Simulation summary

Within r2SCAN+U, gallium chromium fluoride (GaCrF$_{6}$) in R$\bar{3}$ is found to have a formation energy of -2.98 eV per atom.
intermetallic YPtZn$_{2}$ in Cmcm was studied in r²SCAN, where its formation energy equals -0.78 eV per atom.
Within r²SCAN, Co2CrTe4 in C2/m is found to have a formation energy of -0.20 eV per atom.
Within GGA-PBE, sodium copper manganese sulfide (NaCuMnS$_{2}$) in P2/m is found to have a formation energy of -0.71 eV per atom.
Ni3TeO6 in R3 was studied in r2SCAN+rVV10, where its formation energy equals -1.23 eV per atom. When it is measured, the formation enthalpy is -1265 kJ/mol (powder, 298 K, transpiration vapour pressure).
intermetallic YIr in P6$_{3}$/mmc was studied in GGA-PBE, where its formation energy equals -0.71 eV per atom. Experiment gives YIr (Pm-3m) a formation enthalpy of -132 kJ/mol (powder, direct synthesis calorimetry at 1473 K).
AgPtCl6 in R-3 was studied in r2SCAN+rVV10, where its formation energy equals -0.60 eV per atom.
K$_{2}$Cu$_{3}$PSe in R3m was studied in HSE, where its formation energy equals -0.52 eV per atom.